Computed values

1. Sn2SbSe2I3 in Cmc21: r²SCAN+rVV10 V/N 34.4 Å3/atom
2. Be$_{3}$O$_{2}$F$_{2}$ in Cmc2$_{1}$: r²SCAN+rVV10 static ε$_{r}$ 5.0
3. BeHfN$_{2}$ in P2$_{1}$/c: DFT-r2SCAN theoretical band-gap energy 2.60 eV
4. YUO4 in R-3m: DFT-PBE total magnetic moment per atom 0.17 μB per atom
5. RhNb3S6 in P6322: DFT-r2SCAN bulk modulus 104 GPa
6. CuMn2F6 in C2: DFT-r2SCAN largest site-resolved magnetic moment 4.14 μ_B, spontaneous magnetization 0.25 T, energy of the lowest non-ferromagnetic order relative to the ferromagnetic state -59 meV per magnetic atom
7. ZnAlAsTe in Pmn2$_{1}$: r²SCANh V/N 25.4 Å3/atom
8. K2HgSnTe4 in I-42m: r²SCAN+rVV10 total magnetic moment per atom 0.00 μB per atom
9. ordered Rb$_{0.5}$Li$_{0.5}$YS$_{2}$ in R$\bar{3}$m: r²SCAN+rVV10 enthalpy of formation -2.15 eV/atom
10. KInP$_{2}$S$_{7}$ in C2: DFT-r2SCAN volumetric mass density 2.59 g/cm³, E$_{compound}$ − E$_{competing}$ phases -8 meV atom⁻¹, cohesion energy 3.43 eV/atom; vs experiment: KInP2S7 (phase not stated): density = 2.686 g/cm³ (single crystal, calculated from X-ray cell)
11. MnFeO$_{4}$ in I4$_{1}$md: r²SCAN+U V/N 9.6 Å3/atom
12. NeSn$_{2}$O$_{2}$ in I4/mmm: r²SCAN+rVV10 V/N 21.3 Å3/atom
13. NiTiO$_{3}$ in P1: r²SCAN+U V/N 10.3 Å3/atom; vs experiment: NiTiO3 (R-3): volume = 10.11 Å³/atom (diffraction)
14. LiMg(CN2)(N3) in P2/m: r²SCAN+rVV10 theoretical band-gap energy 3.49 eV
15. AgNiF$_{4}$ in P2$_{1}$/c: DFT-r2SCAN (remark: the magnetic order is undecided) largest site-resolved magnetic moment 1.48 μ_B, spontaneous magnetization 0.16 T, magnitude of the spin polarization at the Fermi level 97 %, energy of the lowest non-ferromagnetic order relative to the ferromagnetic state 3 meV per magnetic atom
16. TlAuS$_{2}$ in P4/mbm: DFT-HSE06 theoretical smallest direct gap 1.43 eV, volumetric mass density 7.47 g/cm³, E$_{compound}$ − E$_{competing}$ phases 44 meV atom⁻¹